Calculated properties

Q: What does r²SCAN+D3(BJ) give for ordered In<sub>0.25</sub>Al<sub>0.25</sub>Ga<sub>0.5</sub>Te<sub>0.25</sub>Se<sub>0.75</sub> [Cm, no. 8] (+0.8% equibiaxial strain in (100))?
A: The V/N is 27.8 Å3/atom.

Task: estimate the GGA-PBEsol result for RhCu<sub>2</sub>Al [F-43m, no. 216].
Answer: ρ<sub>0λ</sub> averaged over transport directions 8.162 10⁻¹⁶ Ω m²

Q: What does GGA-PBEsol give for Ge<sub>5</sub>C [P3m1, no. 156]?
A: The V/N is 19.1 Å3/atom.

Task: estimate the OFR2 result for ordered MgTe<sub>0.25</sub>S<sub>0.5</sub>Se<sub>0.25</sub> [Pmm2, no. 25] (remark: doubtful).
Answer: reciprocal of the direction-averaged inverse hole effective mass 0.693 m_0

Task: estimate the MACE-MPA-0 (machine-learned potential) result for ScInZr<sub>2</sub>B<sub>4</sub> [Cmmm, no. 65] (remark: without LO-TO splitting).
Answer: highest Γ-point phonon frequency 439 1/cm

Q: What does DFT-LDA give for Y3FeZn2 [P4/mmm]?
A: The magnetization M is 0.18 Bohr magnetons per atom.

Task: estimate the r²SCAN result for LaYBi<sub>2</sub> [R-3m, no. 166] (remark: without LO-TO splitting).
Answer: highest Γ-point phonon frequency 159 1/cm

Task: estimate the WC result for β-magnesium silicide ([001] axis strained uniaxially by +2.4%) (remark: without LO-TO splitting).
Answer: highest Γ-point phonon frequency 271 1/cm
When unstrained Mg2Si (Fm-3m) is measured, the highest zone-centre phonon is 266.9 cm⁻¹ (300 K, infrared-active TO mode).

Task: estimate the GGA-PBEsol result for HfMoGe<sub>2</sub> [R-3m, no. 166].
Answer: elastic tensor component C<sub>13</sub> 131.2 GPa, elastic tensor component C<sub>33</sub> 182.5 GPa, elastic tensor component C<sub>44</sub> 110.7 GPa, unscreened plasma energy averaged over polarisation directions 3.232 eV, in-plane Drude plasma frequency 3.547 eV and intraband plasma frequency ω<sub>p</sub> (E ∥ c) 2.488 eV

Task: estimate the SCAN result for K2SrSiO4 [I-42m].
Answer: V/N 16.6 Å3/atom

Q: What does GGA-PBEsol give for CsLiCdO<sub>2</sub> [C2/m, no. 12]?
A: The softest optical mode frequency at q = 0 (negative if unstable) is 26.05 1/cm, the average electronic part of the relative permittivity is 4.274 and the directionally averaged long-wavelength refractive index is 2.067.

Task: estimate the DFT-LDA result for Be<sub>2</sub>Hg<sub>2</sub>ZnS<sub>5</sub> [I-4m2, no. 119] ([110] axis strained uniaxially by -3.6%).
Answer: energy relative to the unstrained structure 4.411 meV per atom and uniaxial stress σ (positive in tension) -1.974 GPa

Q: What does r²SCAN give for ordered BeZnSe<sub>1.5</sub>Te<sub>0.5</sub> [R3m, no. 160]?
A: The softest optical mode frequency at q = 0 (negative if unstable) is 40.66 1/cm.

Task: estimate the HSE12+SOC result for TiWCAs [P6<sub>3</sub>mc, no. 186].
Answer: V/N 12.9 Å3/atom

Task: estimate the rSCAN result for CoNiTe<sub>4</sub> [P2<sub>1</sub>/c, no. 14].
Answer: mean density of states in a window of roughly ±0.4 eV centred on E<sub>F</sub> 0.625 states/eV per atom

Task: estimate the DFT-LDA result for ordered Ge<sub>0.5</sub>Si<sub>0.5</sub>O<sub>2</sub> [Cmmm, no. 65].
Answer: V/N 8.3 Å3/atom